Simulation summary

- Sc₃HfSb₄ in Cmmm: r²SCAN+rVV10 theoretical band gap with spin-orbit coupling 0.00 eV
- ZrS₂Br₂ in P-1: HSE theoretical least direct gap 2.32 eV, theoretical band gap with spin-orbit coupling 2.26 eV
- Pt₃Cu₈ in C2/m: r²SCAN states at the Fermi level per eV per atom of its element (Pt 5d) 0.30, states at the Fermi level per eV per atom of its element (Cu 3d) 0.12
- Ca₃Mg₄Au₄ in Immm: r²SCAN reflectance (450 nm) 63 %, reflectance (550 nm) 73 %, reflectance (633 nm) 77 %, reflectance (650 nm) 78 %
- Zn3SnSb3 in R-3: r²SCAN+rVV10 plasma frequency 3.22 eV, rms Fermi velocity 5.92 ×10⁵ m/s, resistivity times mean free path 30.6 ×10⁻¹⁶ Ω m², lowest plasma frequency 2.38 eV, highest plasma frequency 3.57 eV, resistivity times mean free path along best axis 25.7 ×10⁻¹⁶ Ω m²
- C₁₅H₁₃BrO₃S in P2₁: HSE theoretical band gap 2.5 eV
- RhPt5Cu2 in Pbam: r²SCAN absorption of a small sphere in water (400 to 700 nm) 12 μm²/μm³, absorption of a small sphere in water (700 to 1350 nm) 2.1 μm²/μm³
- Ti5RhIr4 in P4/mmm: r²SCAN shear modulus 82.8 GPa, Young's modulus 222 GPa, Poisson ratio 0.34, density 12.4 g/cm³, hydrostatic bulk modulus 237 GPa, universal anisotropy index 0.32
- C20H14N6PdS4 in P-1: r²SCAN + spin-orbit coupling r2SCAN gap with the coupling 0.50 eV
- CuNb2O6 in Pbcn: HSE sizes of the largest moments within atomic spheres (Cu) 0.77 μB
- CrRh₂Zn in P4/mmm: r²SCAN states at the Fermi level per eV per atom of its element (Cr 3d) 0.73, states at the Fermi level per eV per atom of its element (Rh 4d) 0.65, states at the Fermi level per eV per atom of its element (Zn 3d) 0.007
- Co₂V₃W(PO₄)₆ in P1: r²SCAN+U field gradient Vzz (W) -35.0 ×10²¹ V/m², field gradient's asymmetry (W) 0.04
- Ba₆Ge₂NF in P2₁/c: r²SCAN+rVV10 electrons per atom (filled shells, N 2p) 4.8, band centre from the valence band top (filled shells, N 2p) -1.74 eV, electrons per atom (filled shells, F 2p) 5.7, band centre from the valence band top (filled shells, F 2p) -6.95 eV
- SnSe in I4mm: r²SCAN+rVV10 gap slope with pressure -142 meV/GPa, theoretical gap slope with log volume 6.13 eV, theoretical least direct gap slope with log volume 6.35 eV, hydrostatic bulk modulus 43.3 GPa [expt.: SnSe (alpha-SnSe, GeS type, orthorhombic Pnma): bulk modulus = 31.1 GPa (synchrotron powder XRD in DAC)]
- Sc₃Mg₇ in C2/m: r²SCAN electrons per atom (filled shells, Sc 3d) 2.2, band centre from the Fermi level (filled shells, Sc 3d) -0.95 eV
- C₂₀H₄₀CuN₆O₆ in P-1: r²SCAN+rVV10 energy above hull 215 meV/atom, cohesive energy 4.29 eV/atom, density 1.59 g/cm³